DFT results

Formula & Space group & System & Theory & Result & experiment \\
\hline
NiH3 & R-3c, no. 167 & - & DFT-PBEsol & near-Fermi-level density of states (DOS, window half-width ≈ 0.2 eV) 0.184 states/eV per atom & - \\
Cu2HgSnS2Te2 & Fmm2 & - & r²SCAN+D3(BJ) & atomic volume 25.2 Å³/atom & - \\
C4H8N2O3 & P21 & at 3 GPa & vdW-DF3-opt1 & calculated lowest direct band-gap energy E_dir 4.446 eV & - \\
CrIr2Te4 & C2/m, no. 12 & - & PBEsol+DMFT & calculated band gap Eg 0.00 eV & - \\
MgSi2O5 & Cmcm, no. 63 & on the lattice of MgTi2O5 & DFT-r2SCAN & calculated band gap Eg 3.45 eV & - \\
Zr2I5F & Amm2, no. 38 & - & r²SCAN+D3(BJ) & theoretical density 4.609 g/cm³; average nearest-neighbor distance ⟨dNN⟩ 2.621 angstrom; lattice parameter along the a axis 6.324 angstrom; b-axis length 12.81 angstrom; cell parameter along the c axis 7.438 angstrom; average of the 2 shortest interatomic distances from the F site 2.141 angstrom & - \\
Zr3TiO & Pm-3m & - & MACE-MPA-0 (machine-learned potential) & polycrystalline longitudinal sound velocity 5.432 km/s; shear sound speed (polycrystalline) 2.700 km/s; ΘD (elastic) 344.9 K & - \\
ilmenite-type zinc metastannate & - & at 10 GPa & vdW-DF2 & effective mass of electrons 0.18 mₑ & - \\
Cu4HfZrSe6 & Pm, no. 6 & +1.6% uniaxial strain along [010] & HSE06+D3(BJ) & calculated band gap Eg 1.22 eV & - \\
ScHfPt4Si2 & Amm2, no. 38 & - & DFT-r2SCAN & lattice parameter along the a axis 6.910 angstrom; b-axis length 3.791 angstrom; cell parameter along the c axis 9.697 angstrom; theoretical density 13.86 g/cm³; average nearest-neighbor distance ⟨dNN⟩ 2.500 angstrom & - \\
C6H14O5 & C2, no. 5 & at 3 GPa & r²SCAN+D3(BJ) & calculated band gap Eg 6.52 eV & - \\
iron tungstate (FeWO4) & P-1, no. 2 & on the lattice of CuWO4 & BLYP & near-Fermi-level density of states (DOS, window half-width ≈ 0.4 eV) 0.501 states/eV per atom; near-EF spin polarization -99.80 %; largest single-site spin moment (m_max) 3.598 μB & unstrained FeWO4 (P2/c): ordered moment 4.75 μB (for Fe, 30 K, neutron powder diffraction) \\